DFT (LDA) gives CuHg2InSe4 in I-4 a B_0 of 62 GPa. SCAN predicts that LaNi2As2 in I4/mmm (+1.5% biaxial strain in the (001) plane) has a DOS within ~0.2 eV of E_F of 0.434 states/eV per atom. OFR2 gives SrCa2Se3 in P-3m1 an effective mass of electrons of 0.39 mₑ. HSE03 predicts that Ti2CuAl in P4/mmm has a cell volume per atom of 15.1 Å^3/atom. DFT-HSE06 predicts that Sr3Ca3Pt3Ag2Au in C2 (+2.4% biaxial strain in the (100) plane, other dimensions held) has a DOS within ~0.4 eV of E_F of 0.346 states/eV per atom, an E_strain of 10.05 meV/atom and an average in-plane normal stress (+ tensile, − compressive) of 2.334 GPa. DFT-r2SCAN gives RbNaIn2Si2 in P4mm (remark: doubtful) a cell parameter along the c axis of 8.460 Å. PET-OMat-S (machine-learned potential) gives Ga2Al3P3As2 in Imm2 (remark: without LO-TO splitting) a highest optical phonon frequency at Γ of 419 1/cm. DFT-HSE06 predicts that C40 vanadium disilicide (+2.25% shear strain between [11-20] and [1-100]) has a calculated energy band gap of 0.00 eV. Experiment gives unstrained VSi2 (P6222) a band gap of 0 eV (a metal, no gap). HSE06+D3(BJ) gives Ge2BiSbSe6 in R3 an effective mass of electrons of 0.12 mₑ. HLE17 gives VMnAl2 in F-43m (-1% uniaxial strain along [110]) (remark: doubtful: the gap is so narrow that the bands may be crossed or inverted) a calculated energy band gap of 0.11 eV. r²SCAN+rVV10 predicts that CoC2N2S2 in C2/m (at 1 GPa) has a lattice constant a of 10.49 Å, a unit-cell edge length b of 3.636 Å, a cell parameter along the c axis of 5.883 Å, a crystallographic density D_x of 2.679 g/cc, an average nearest-neighbour interatomic distance of 1.416 Å and a min. S–1NN distance of 1.639 Å. In experiments on CoC2N2S2 (C2/m) at ambient pressure, the density is 1.955 g/cm³. In experiments on CoC2N2S2 (C2/m), a = 10.612, b = 3.709, c = 6.14 Å (1.5 K, neutron powder diffraction, on the paper's own axes). SCAN+rVV10 gives ordered PbSi1.5Ge2.5 in R3m a DOS within ~0.2 eV of E_F of 0.121 states/eV per atom. EAM (force field) predicts that TiFeNiAl in F-43m has a softest optical mode frequency at q = 0 (negative if unstable) of 190.0 1/cm. MACE-MPA-0 (machine-learned potential) predicts that Ba3HfZr2O9 in P-3m1 (+2.25% shear strain between [0001] and [11-20]) has an E_strain of 2.311 meV/atom and a shear stress σ_s of 2.160 GPa. DFT-r2SCAN gives La3Ge in Pm-3m a calculated energy band gap of 0.00 eV. MACE-MPA-0 (machine-learned potential) predicts that HfPdIn in P63/mmc (remark: without LO-TO splitting) has a highest optical phonon frequency at Γ of 194 1/cm. DFT-r2SCAN predicts that Pd9Al2Cd in P-3m1 has a cell volume per atom of 15.0 Å^3/atom. DFT-PBEsol predicts that MnFeSi8 in Cmmm has a magnetization M of 0.04 μB/atom. PET-OMat-S (machine-learned potential) predicts that NbNi2Ga in Fm-3m (on the lattice of VNi2Ga) has a softest optical mode frequency at q = 0 (negative if unstable) of 170.8 1/cm. DD-RSH-CAM gives double perovskite Ba2ScNbO6 in Fm-3m a calculated energy band gap of 5.37 eV. DFT-r2SCAN predicts that ordered AlP0.4As0.6 in I-4m2 has an enthalpy of formation of -0.67 eV atom⁻¹. DFT-r2SCAN predicts that NaGeNO in Pmmn has a softest optical mode frequency at q = 0 (negative if unstable) of -256.8 1/cm. DFT-PBEsol gives triclinic magnesium pyrovanadate (-0.8% uniaxial strain along [100]) an ε_s of 12.6. Experiment gives unstrained Mg2V2O7 (P-1) a static permittivity of 10.5 (polycrystal, microwave dielectric measurement). DFT-PBEsol gives BeCu2SiS4 in I-42m a softest optical mode frequency at q = 0 (negative if unstable) of 107.5 1/cm, a κ_l,avg (300 K) of 11.24 W/mK, an in-plane (⊥ c) lattice thermal conductivity at 300 K of 12.11 W/mK, a κ_L,c(300 K) of 9.508 W/mK and a directionally averaged lattice thermal conductivity at 300 K without isotope scattering of 11.39 W/mK.